First-principles data

PdZn3 (space group P63/mmc)
functional: PET-MAD-S 1.6 (machine-learned potential)
atomic volume: 13.9 Å^3/atom

BiHgInSe (space group R3m)
functional: PBEsol
atomic volume: 33.6 Å^3/atom

HfPtSr (space group P4/nmm)
functional: MS0
atomic volume: 26.9 Å^3/atom

Al2Co (space group Cmcm)
functional: r2SCAN
atomic volume: 12.6 Å^3/atom

CdSiSr2 (space group Amm2)
functional: LDA
atomic volume: 29.6 Å^3/atom

HSY (space group P-6m2), biaxially strained by -0.8% in the (11-20) plane
functional: AM05
atomic volume: 14.4 Å^3/atom

Co2Cu5Ni (space group I4/mmm)
functional: PET-OMat-S (machine-learned potential)
atomic volume: 11.5 Å^3/atom

β-dimagnesium silicide, uniaxial strain ∥ [001]: -3.6%
functional: PBEsol
atomic volume: 20.6 Å^3/atom
experiment: unstrained Mg2Si (Fm-3m): volume 21.34 Å³/atom (diffraction)

Al3In4NP6 (space group R3m)
functional: r2SCAN+rVV10
atomic volume: 21.8 Å^3/atom

CdPd7 (space group Fm-3m), uniaxial strain ∥ [110]: +1.2%
functional: GFN1-xTB (tight binding)
atomic volume: 16.0 Å^3/atom

Ba2ZrSnO6 (space group Fm-3m)
functional: LDA
atomic volume: 14.0 Å^3/atom

Nb2Ru (space group I4/mcm)
functional: r2SCAN+rVV10
atomic volume: 17.1 Å^3/atom